HfCo3Al2 [No. 164]; r2SCAN; volume 13.0 Å³/atom
Au3Sn2Sb2 [No. 12]; r²SCAN+rVV10; volume 24.0 Å³/atom
La2Mg4PtAg [Amm2]; r2SCAN; volume 24.4 Å³/atom
nabimusaite (KCa12Si4O18(SO4)2F); r2SCAN; volume 13.3 Å³/atom; vs measured: volume 13.40 Å³/atom (diffraction)
H14B12O12 [P21/c]; r²SCAN+rVV10; volume 7.2 Å³/atom; vs measured: volume 7.51 Å³/atom (293 K, diffraction)
Ca3Ir6P5 [Pmmn]; r2SCAN; volume 16.4 Å³/atom
Ca2Zn6Sn [No. 164]; r2SCAN; volume 19.4 Å³/atom
C15H12ClNO5 [P-1]; r²SCAN+rVV10; volume 9.9 Å³/atom
KTl2USe4 [No. 10]; r²SCAN+rVV10; volume 30.6 Å³/atom
Ca2Zn5Al3 [No. 115]; r2SCAN; volume 19.3 Å³/atom
Sc3AlO [No. 221]; r2SCAN; volume 16.7 Å³/atom
YPt9Sb2 [P4/mmm]; r2SCAN; volume 16.8 Å³/atom
C12H18FeO6Sn [No. 2]; r²SCAN+rVV10; volume 10.2 Å³/atom
Y2VPt3Si4 [P-4m2]; r2SCAN; volume 17.2 Å³/atom
LaCeGe4 [No. 119]; r2SCAN; volume 23.7 Å³/atom
Tl3USe3 [No. 11]; r²SCAN+rVV10; volume 32.0 Å³/atom
YPd4Si2 [No. 136]; r2SCAN; volume 16.2 Å³/atom
RhAu7 [No. 225]; r2SCAN; volume 17.0 Å³/atom
Sc6As3TeS2 [No. 12]; r2SCAN; volume 20.4 Å³/atom
C7H14AgF3O3S4Si [No. 4]; r²SCAN+rVV10; volume 11.2 Å³/atom
Ba4LaS5 [No. 87]; r²SCAN+rVV10; volume 30.7 Å³/atom
Cs2Mn3Br8 [C2/m]; r²SCAN+U+rVV10; volume 34.9 Å³/atom
La4NiS7 [C2/m]; r2SCAN; volume 24.7 Å³/atom
NiPdGaF6 [No. 15]; r²SCAN+U; volume 13.3 Å³/atom